{"compound": "RhCo3", "space_group": "P-6m2", "method": "LDA", "Fermi-surface average of v_F [10⁵ m/s]": 2.601, "spin polarization near the Fermi level [%]": -4.57, "highest spin magnetic moment among all atomic sites [μB]": 1.661}
{"compound": "Cu2SnSb", "space_group": "P-6m2", "system": "fixed Ni2SnSb cell", "method": "vdW-DF2", "remark": "doubtful", "Fermi-surface average of v_F [10⁵ m/s]": 8.504}
{"compound": "CdTa2Mo", "space_group": "P4/mmm", "system": "fixed CdZr2Mo cell", "method": "vdW-DF-C09", "remark": "doubtful", "Fermi-surface average of v_F [10⁵ m/s]": 2.661}
{"compound": "Hf2MnRh", "space_group": "P4/mmm", "method": "PBEsol", "remark": "doubtful", "Fermi-surface average of v_F [10⁵ m/s]": 3.925}
{"compound": "B2 FeSi", "system": "-1.5% uniaxial deformation along [001], cell otherwise fixed", "method": "LDA", "remark": "doubtful", "Fermi-surface average of v_F [10⁵ m/s]": 1.816}
{"compound": "PdCu", "space_group": "Pmmn", "method": "r2SCAN", "Fermi-surface average of v_F [10⁵ m/s]": 4.580, "G_H [GPa]": 50.05, "VRH Young's modulus [GPa]": 136.9, "polycrystalline Poisson's ratio ν (Hill average)": 0.368, "longitudinal sound speed in the polycrystalline material [km s⁻¹]": 4.752, "transverse sound velocity v_t of the polycrystalline aggregate [km s⁻¹]": 2.174}
{"compound": "CoAg3", "space_group": "Pm-3m", "method": "MN15-L", "remark": "doubtful", "Fermi-surface average of v_F [10⁵ m/s]": 6.537, "spin polarization near the Fermi level [%]": -33.35}
{"compound": "SnSe", "space_group": "Pm-3m", "method": "HSE06", "remark": "doubtful", "Fermi-surface average of v_F [10⁵ m/s]": 7.998}
{"compound": "CsCl-type CoSi", "system": "+1.6% uniaxial deformation along [001], cell otherwise fixed", "method": "rSCAN", "Fermi-surface average of v_F [10⁵ m/s]": 2.759, "spin polarization near the Fermi level [%]": -61.26, "highest spin magnetic moment among all atomic sites [μB]": 0.943}
{"compound": "TiIr", "space_group": "Pm-3m", "system": "at 8 GPa", "method": "r2SCAN", "remark": "doubtful", "Fermi-surface average of v_F [10⁵ m/s]": 3.007}
{"compound": "Mo2GaC", "space_group": "P-6m2", "method": "r2SCAN", "Fermi-surface average of v_F [10⁵ m/s]": 3.761}
{"compound": "CsCl-type AgLa", "space_group": "Pm-3m", "method": "PBEsol", "Fermi-surface average of v_F [10⁵ m/s]": 4.718, "G_H [GPa]": 11.91, "VRH Young's modulus [GPa]": 33.41, "C11 [GPa]": 62.34, "C12 [GPa]": 54.87, "C44 [GPa]": 24.54, "experiment": "C11 60.3 GPa (270 K, elastic constant measurement), C12 43.2 GPa (270 K, elastic constant measurement), C44 20.9 GPa (270 K, elastic constant measurement)"}